Computed values

With DD-r2SCANH with spin-orbit coupling, we obtain for vacancy-ordered double perovskite Cs2TeCl6 (Fm-3m) a computed band gap of 4.3 eV. Experimentally, Cs2TeCl6 (Fm-3m) has an optical gap of 2.51 eV (powder, optical absorption edge).
With r2SCAN, we obtain for AlLiSi (F-43m, cubic) a computed least direct gap of 1.96 eV.
Calculations on AuNa3Te (P4/nmm, tetragonal) with the learned potential PET-MAD, at its own relaxed structure and not DFT's yield a volume, as a learned potential alone relaxes it of 27.52 Å³ per atom, a formation energy, as a learned potential alone relaxes it of -0.753 eV per atom and an energy above rivals, as a learned potential alone relaxes it of 67 meV per atom.
Calculations on Cs3Tl5 (C2/c) with r2SCAN yield a formation energy of -0.2 eV/atom.